orthorhombic MoWCu2Rh2 [Imm2] / DFT-PBEsol / volume: 13.5 Å³ per atom
monoclinic Ti2CN [C2/m] / GFN1-xTB (tight binding) / volume: 9.5 Å³ per atom
triclinic C7H7NO3S [P-1] / rVV10 / volume: 9.8 Å³ per atom; vs measured: volume = 10.10 Å³/atom (120 K, diffraction)
orthorhombic ZrTaPt8 [Cmmm] / MACE-MPA-0 (machine-learned potential) / volume: 16.3 Å³ per atom
cubic NiZn7 [Fm-3m] / DFT-PBEsol / volume: 13.1 Å³ per atom
Ni6HfGe4 [P-6m2] / vdW-DF-cx / volume: 12.9 Å³ per atom
monoclinic Sr2TeSeV4O16 [C2/m], pressurized to 6 GPa / DFT-r2SCAN / volume: 13.3 Å³ per atom
cubic TaRhCu4 [F-43m] / optB86b-vdW / volume: 12.7 Å³ per atom
TaNi6Cd [P4/mmm], -2% biaxial strain in the (001) plane / SevenNet-l3i5 (machine-learned potential) / volume: 12.4 Å³ per atom
trigonal NbRe2S4Se2 [P3m1] / rev-vdW-DF2 / volume: 20.0 Å³ per atom
monoclinic Li4Nb4SO7 [Cm], (001) biaxial strain, ε = +2.25% / CHGNet 0.3.0 (machine-learned potential) / volume: 11.2 Å³ per atom
trigonal V2Re7 [P-3m1], (0001) biaxial strain, ε = -2.4% / r2SCAN+SOC / volume: 14.0 Å³ per atom
monoclinic Pt5Ge2Si3 [P2/m], pressurized to 4.5 GPa / PET-OMat-S (machine-learned potential) / volume: 16.2 Å³ per atom
tetragonal YScIn6 [P4/mmm] / WC / volume: 23.2 Å³ per atom
hexagonal Hf3C2Sb [P63/mmc], (0001) biaxial strain, ε = -0.75% / DFT-PBEsol / volume: 15.1 Å³ per atom
CdGeO3 [R-3c], at 5 GPa / DFT-PBEsol / volume: 10.2 Å³ per atom; vs measured: CdGeO3 (C2/c) at ambient pressure: volume = 12.98 Å³/atom (diffraction)
monoclinic C2Cl6Zn [P21/c], pressurized to 2 GPa / rVV10 / volume: 21.4 Å³ per atom
Mg5HgS4Te2 [P3m1] / DFT-r2SCAN / volume: 26.6 Å³ per atom
rhombohedral In6AlSb7 [R3m], +1.5% [1-100] uniaxial strain / DFT-r2SCAN / volume: 34.6 Å³ per atom
monoclinic Sc4AsS4 [C2/m], +3% [100] uniaxial strain / DFT-r2SCAN / volume: 20.8 Å³ per atom
tetragonal Co2CuAl [P4/mmm] / DFT-PBEsol / volume: 11.2 Å³ per atom
hexagonal Cd2WNbN4 [P-6m2], pressurized to 10 GPa / PET-OMat-S (machine-learned potential) / volume: 11.4 Å³ per atom
trigonal SnPt2S2Se4 [P3m1], +1.2% [1-100] uniaxial strain / r2SCAN+D3(BJ) / volume: 21.9 Å³ per atom
Sr3Hg2Sn2 [Immm] / DFT-PBEsol / volume: 31.4 Å³ per atom